First-principles data

With DFT (PBEsol), we obtain for aluminium sulfide (Al2S3) (space group R3) a volume of 21 Å³ per atom. With Vashishta (force field), we obtain for 27R-silicon carbide (-1% biaxial strain in the (0001) plane) a volume of 10 Å³ per atom. In experiments on unstrained SiC (27-layer polytype, R3m), the volume is 10.34 Å³/atom (diffraction). Calculations on Mo2Se3Te5W2 (space group P3m1) with rev-vdW-DF2 yield a volume of 23 Å³ per atom. With DFT-LDA, we obtain for HgS2Zn (space group Cm) (+3% uniaxial strain along [010]) a volume of 22 Å³ per atom. Calculations on C3NbTaTi (space group I4mm) (+0.8% biaxial strain in the (001) plane) with DFT-LDA yield a volume of 11 Å³ per atom. Calculations on STe2Zr3 (space group R32) (-0.8% biaxial strain in the (0001) plane) with DFT (PBE) yield a volume of 22 Å³ per atom. With DFT (PBEsol), we obtain for Al5As6Ga2InSb2 (space group Pm) a volume of 25 Å³ per atom. Calculations on La2BiAlO6 (space group P-6m2) with MACE-MPA-0 (machine-learned potential) yield a volume of 16 Å³ per atom. With SevenNet-l3i5 (machine-learned potential), we obtain for Fe3NiSi (space group P213) (+1.2% biaxial strain in the (001) plane) a volume of 11 Å³ per atom. Calculations on O4SnZr (space group C2) with MACE-MPA-0+D3(BJ) (machine-learned potential) yield a volume of 23 Å³ per atom. With GFN1-xTB (tight binding), we obtain for Se6SiW6Zn (space group P-6) (at 3 GPa) a volume of 19 Å³ per atom. Calculations on Pb2ZrTiO6 (space group P4mm) with DFT (PBE) yield a volume of 14 Å³ per atom. Calculations on TaTi (space group Cmmm) with DFT (PBE) yield a volume of 18 Å³ per atom. Calculations on half-Heusler AuLuSn with DFT (PBEsol) yield a volume of 24 Å³ per atom. When it is measured, the volume is 23.58 Å³/atom (diffraction). With DFT (PBEsol), we obtain for Sr2TiRuO6 (space group P4/mmm) (+2.4% biaxial strain in the (001) plane) a volume of 12 Å³ per atom. Calculations on CdMgO2 (space group P3m1) with DFT (r2SCAN) yield a volume of 14 Å³ per atom. With DFT (PBEsol), we obtain for Cd6S5Se (space group P3m1) a volume of 25 Å³ per atom. Calculations on SrTiO2 (space group R3m) with DFT (PBEsol) (remark: doubtful) yield a volume of 16 Å³ per atom. Calculations on Ge2SiSn3 (space group Cm) (-2.4% uniaxial strain along [100]) with DFT (r2SCAN) yield a volume of 28 Å³ per atom. With DFT (r2SCAN), we obtain for Cu3PS3 (space group R3c) a volume of 17 Å³ per atom. Calculations on Fe4CoPdNi2 (space group Amm2) (+3% biaxial strain in the (001) plane) with PET-OMat-S (machine-learned potential) yield a volume of 12 Å³ per atom. Calculations on Se3TeWZr (space group P3m1) with rev-vdW-DF2 yield a volume of 24 Å³ per atom. With GFN1-xTB (tight binding), we obtain for Ge5Si2Sn (space group P3m1) (-1.5% uniaxial strain along [0001]) a volume of 24 Å³ per atom. With DFT (PBEsol), we obtain for HfO8Ti2Zr (space group C2/m) a volume of 10 Å³ per atom. With DFT (PBEsol), we obtain for N2TaTi (space group P-6) a volume of 11 Å³ per atom. With PET-OMat-S (machine-learned potential), we obtain for Bi2GaTl (space group P4/mmm) (+1.6% uniaxial strain along [100]) a volume of 30 Å³ per atom. Calculations on C12HgLi (space group P6/mmm) with DFT (PBEsol) yield a volume of 12 Å³ per atom. With PBE+D3(BJ), we obtain for Cl3Ni3P3Te (space group R3) (+1.6% uniaxial strain along [0001]) a volume of 20 Å³ per atom. Calculations on hexagonal chromium monotelluride (+2% biaxial strain in the (0001) plane) with PET-OMat-S (machine-learned potential) (remark: not the ground state) yield a volume of 24 Å³ per atom. Experimentally, unstrained CrTe (P63/mmc) has a volume of 21.31 Å³/atom (diffraction). With DFT (r2SCAN), we obtain for C5Hf3VW (space group R3m) a volume of 11 Å³ per atom. Calculations on ScIn3N4 (space group P3m1) (-1.6% biaxial strain in the (0001) plane) with PET-MAD-S 1.6 (machine-learned potential) yield a volume of 15 Å³ per atom. Calculations on Mg3O8Zn5 (space group Cm) (-2.25% biaxial strain in the (100) plane) with rigid-ion Morse (force field) yield a volume of 12 Å³ per atom.